Computed values

With r2SCAN, we obtain for an O atom (bonded to 4 Zn; 3.60 Å from the defect) at interstitial H (charge -1; as a hydroxyl; nearest metals Zn at 2.3 Å, Zn at 2.3 Å, Zn at 2.5 Å, In at 2.6 Å and Ga at 2.7 Å) in a-In–Ga–Zn–O with cation ratio In:Ga:Zn = 5:1:6 (remark: not checked against measurements; a learned potential made the glass; it may ionize in a larger cell; metals trap two of the electrons, and in HSE06 such forms are almost never as stable as charge +1; includes a lasting rearrangement of the glass; without the cell's charged background, about 0.2 eV higher per unit of positive charge; with the core hole its sign may differ) an O 1s binding energy shift in the initial-state approximation, relative to the O mean in the pristine film of -0.04 eV and an initial-state contribution to the O 1s binding energy shift, referenced to the same atom with no defect present of -0.09 eV.

Calculations on TaCl5 (space group C2/m, no. 12) with rev-vdW-DF2 (remark: has imaginary modes) yield a mean atomic volume of 26.8 Å^3/atom. As measured, it has a volume of 26.38 Å³/atom (193 K, diffraction).